Mn2CoZn (space group #99) (+1.5% biaxial strain in the (100) plane, other dimensions held) was studied in r2SCAN (remark: without LO-TO splitting), where its highest-frequency Γ mode without LO–TO splitting equals 248 cm⁻¹.
Within PET-OMAD-S (machine-learned potential), ordered Ga0.25Al0.75As0.25Sb0.75 (space group #38) (at 4 GPa) (remark: without LO-TO splitting) is found to have a highest-frequency Γ mode without LO–TO splitting of 370 cm⁻¹.
rock-salt indium nitride (-2.4% biaxial strain in the (110) plane, other dimensions held) was studied in PET-OMAD-S (machine-learned potential) (remark: without LO-TO splitting), where its highest-frequency Γ mode without LO–TO splitting equals 368 cm⁻¹. When InN (F-43m) is measured, the highest zone-centre phonon is 457 cm⁻¹ (film, Raman scattering).
Within r2SCAN, MgPb3Sn2Te6 (space group P3m1) (remark: without LO-TO splitting) is found to have a highest-frequency Γ mode without LO–TO splitting of 200 cm⁻¹.
TiHf2S4Se2 (space group #164) was studied in rVV10 (remark: without LO-TO splitting), where its highest-frequency Γ mode without LO–TO splitting equals 316 cm⁻¹.
Within MACE-MPA-0 (machine-learned potential), CoPt4Ni (space group #123) (remark: without LO-TO splitting) is found to have a highest-frequency Γ mode without LO–TO splitting of 228 cm⁻¹.
Sr2Ga3Ge (space group #25) was studied in HSE06 (remark: without LO-TO splitting), where its highest-frequency Γ mode without LO–TO splitting equals 263 cm⁻¹.
InCu (space group #194) (at 5 GPa) was studied in LDA (remark: without LO-TO splitting), where its highest-frequency Γ mode without LO–TO splitting equals 281 cm⁻¹.